DFT results

formula & space group & case & method & remark & average volume per atom [Å^3/atom] & experimental value \\
\hline
CuPdNi$_{2}$ & P2/m, #10 & - & DFT-r2SCAN & - & 12.0 & - \\
niobium & Pm$\bar{3}$n, #223 & - & DFT-r2SCAN & - & 18.5 & Nb (Im-3m): volume 18.07 Å³/atom (diffraction) \\
CuAsSe & P-3m1 & - & r2SCAN+SOC & - & 21.5 & CuAsSe (Pbcn): volume 21.29 Å³/atom (diffraction) \\
ScFe & Pm$\bar{3}$m, #221 & - & DFT-HSE06 & - & 17.9 & - \\
perovskite potassium tantalate & - & ε_[110] = +0.5%, uniaxial & PET-OMat-S (machine-learned potential) & - & 13.1 & unstrained KTaO3 (Pm-3m): volume 12.69 Å³/atom (298 K, diffraction) \\
LaGaSe$_{2}$ & P2$_{1}$, #4 & - & DFT-PBEsol & - & 24.0 & - \\
Mg2Al2Te4Se & P-3m1 & +0.5% uniaxial strain along [1-100] & HSE06+D3 & doubtful: the cell may not be fully relaxed & 28.4 & - \\
CsKNaP & P$\bar{3}$m1, #164 & - & MACE-MPA-0 (machine-learned potential) & - & 35.9 & - \\
KAuSe2 & P4/mbm & - & SevenNet-0 (machine-learned potential) & - & 29.1 & volume 27.16 Å³/atom (diffraction) \\
AgAl$_{4}$ & C2/m, #12 & - & DFT-HSE06 & - & 16.6 & - \\
LaCu$_{2}$BiO$_{2}$Se$_{2}$ & P4mm, #99 & (100) biaxial strain, ε = +1% & MACE-MPA-0 (machine-learned potential) & - & 18.4 & - \\
Mg6Al2N & Fm-3m & - & DFT-HSE06 & - & 18.2 & - \\
SrZn$_{2}$PtGe & I4mm, #107 & - & DFT-r2SCAN & - & 19.9 & - \\
nitrogen dioxide & P$\bar{1}$, #2 & - & rVV10 & doubtful: two programs disagree under rVV10 & 13.0 & NO2 (P21/c): volume 13.54 Å³/atom (228 K, diffraction) \\
stibnite antimony trisulfide & Pnma, #62 & (001) biaxial strain, ε = +4.5% & PET-OMat-S+D3(BJ) (machine-learned potential) & - & 24.7 & unstrained Sb2S3 (Pnma): volume 24.33 Å³/atom (225 K, diffraction) \\
Ca$_{2}$Zn$_{2}$In & Immm, #71 & - & HSEsol & - & 24.0 & - \\